Calculated properties

hybrid DFT (HSE06) run on Cu6InSn (space group P-6m2, No. 187), (1,1) superlattice (remark: doubtful: it includes the strain energy of another functional's geometry) finished: formation energy = -0.1 eV per atom
DFT (r2SCAN) run on GeP (germanium phosphide), 2D sheet finished: IP = 6.0 eV
TM run on BaGe2NiRu (space group I-4m2, No. 119) (remark: doubtful: it includes the strain energy of another functional's geometry) finished: formation energy = -0.5 eV per atom
hybrid DFT (HSE06) run on Au4CuIn (space group Cmmm, No. 65) finished: density of electronic states g(E) within roughly 0.4 eV on either side of the Fermi level = 0.239 states/eV per atom
DFT-PBEsol run on LuSe (lutetium monoselenide) (space group P63/mmc, No. 194) finished: density of electronic states g(E) within roughly 0.4 eV on either side of the Fermi level = 0.340 states/eV per atom
DFT-PBEsol run on ordered Ba0.5Sr0.5Mg0.5Zn0.5Si (space group Pm, No. 6), (2,2) superlattice finished: reflectance at 589 nm = 55.88 %, refractive index at 589 nm = 4.173, absorption index k at 589 nm = 3.328, refractive index at 193 nm = 0.690, absorption index k at 193 nm = 1.755
revTPSS run on Mg2C3 (magnesium sesquicarbide) (space group C2/m, No. 12) (remark: doubtful: it includes the strain energy of another functional's geometry) finished: formation energy = 0.1 eV per atom [experiment: Mg2C3 (Pnnm): formation enthalpy = 79.5 kJ/mol (298 K)]
DFT (r2SCAN) run on In2SbAs (space group P4/nmm), 2 + 2 superlattice finished: mass density = 6.883 g cm⁻³, mean nearest-neighbour distance = 2.831 Å, cell parameter a = 4.181 Å, c = 11.77 Å, mean nearest-neighbour (NN) distance of arsenic for a coordination number of 6 = 2.903 Å, mean nearest-neighbour (NN) distance of antimony for a coordination number of 6 = 3.003 Å
WC run on CN2Ti3Zr3 (space group P31m, No. 157), (1,1) superlattice (remark: doubtful: it includes the strain energy of another functional's geometry) finished: formation energy = -1.1 eV per atom
TM run on Mg3Pt (space group Pm-3m, No. 221) finished: reflectance at 589 nm = 83.44 %, refractive index at 589 nm = 0.809, refractive index at 193 nm = 0.787, absorption index k at 193 nm = 1.464
hybrid DFT (HSE06) run on CoFeSc4 (space group I422, No. 97) finished: formation energy = 0.2 eV per atom
DFT (LDA) run on ZrTiGe2 (space group Pmma) finished: formation energy = -0.6 eV per atom
HSE12 run on AsGaSiTe, 2D sheet, bilayer, parallel stacking, Te over Si finished: theoretical band-gap energy = 1.6 eV
TASK run on B4 magnesium sulfide finished: theoretical band-gap energy = 6.0 eV
hybrid DFT (HSE06) run on GdH3 (space group P63/mmc) finished: magnetic moment per atom = 1.8 μ_B/atom
DFT-PBEsol run on ordered Sn0.5Ge0.5Se0.5Te0.5 (space group R3m, No. 160) finished: volume = 26 A^3/atom
SevenNet-l3i5 (machine-learned potential) run on Ni3C (space group P6322) finished: volume = 10 A^3/atom
DFT (r2SCAN) run on NiRh2Ta (space group Amm2, No. 38) finished: formation energy = -0.5 eV per atom
DFT (r2SCAN) run on Cr3Sn (space group Pm-3n) finished: formation energy = 0.5 eV per atom
WC run on Au2CdSc4Tl (space group P4/mmm, No. 123), (1,1) superlattice finished: theoretical band-gap energy = 0.0 eV
DFT-PBEsol run on Pd2AlGa (space group P4/mmm), 3 + 3 superlattice finished: density of electronic states g(E) within roughly 0.4 eV on either side of the Fermi level = 0.347 states/eV per atom, Voigt–Reuss–Hill shear modulus = 39.86 GPa, polycrystalline Young's modulus (Hill) = 110.6 GPa, Hill-averaged Poisson ratio = 0.388, longitudinal wave speed c_L in a polycrystal = 4.903 km s⁻¹, polycrystalline transverse sound velocity = 2.101 km s⁻¹
MACE-MPA-0 (machine-learned potential) run on Ir3Nb (space group P63/mmc, No. 194) finished: volume = 15 A^3/atom [experiment: Ir3Nb (Pm-3m): volume = 14.72 Å³/atom (diffraction)]
PBEsol+U run on AsGd2O8V (space group Pmma, No. 51), (2,2) superlattice (remark: doubtful) finished: m_e* = 2.90 m0
HISS run on HgSe2Sn, 2D sheet, bilayer, 180° twist, Se on top of Sn (remark: doubtful) finished: EA = 4.2 eV
rMS-RPBEl run on Mo3Rh (space group Pm-3n, No. 223) finished: volume = 15 A^3/atom
rev-vdW-DF2 run on O2PbSn (space group P21/m, No. 11), (2,2) superlattice finished: volume = 19 A^3/atom
DFT (r2SCAN) run on HgMnZn3Zr (space group R3m, No. 160) (remark: doubtful) finished: volume = 17 A^3/atom
rev-vdW-DF2 run on S3SeSnTa (space group Pmc21, No. 26) finished: density of electronic states g(E) within roughly 0.4 eV on either side of the Fermi level = 0.331 states/eV per atom
DFT (r2SCAN) run on ordered K0.5Na0.5CuSe (space group P-3m1, No. 164) finished: hole effective mass (harmonic mean over directions) = 0.199 m0, Voigt–Reuss–Hill shear modulus = 24.68 GPa, polycrystalline Young's modulus (Hill) = 61.76 GPa, C11 = 116.7 GPa, C12 = 45.04 GPa, C13 = 16.48 GPa
hybrid DFT (HSE06) run on MnZnMo2O8 (space group P2), 1 + 1 superlattice finished: magnetic moment per atom = 0.4 μ_B/atom
DFT (LDA) run on OPb3Sn (space group Pm-3m, No. 221) (remark: doubtful: it includes the strain energy of another functional's geometry) finished: formation energy = -0.4 eV per atom
TPSS run on Ge (germanium) (space group P43212, No. 96) finished: lowest photon energy hν with α ≥ 10 μm⁻¹ = 0.938 eV, reflectance at 589 nm = 65.92 %, refractive index at 589 nm = 5.504, absorption index k at 589 nm = 4.722, refractive index at 193 nm = 0.738, absorption index k at 193 nm = 2.538 [experiment: Ge (Fd-3m): refractive index = 4.02 (infrared range)]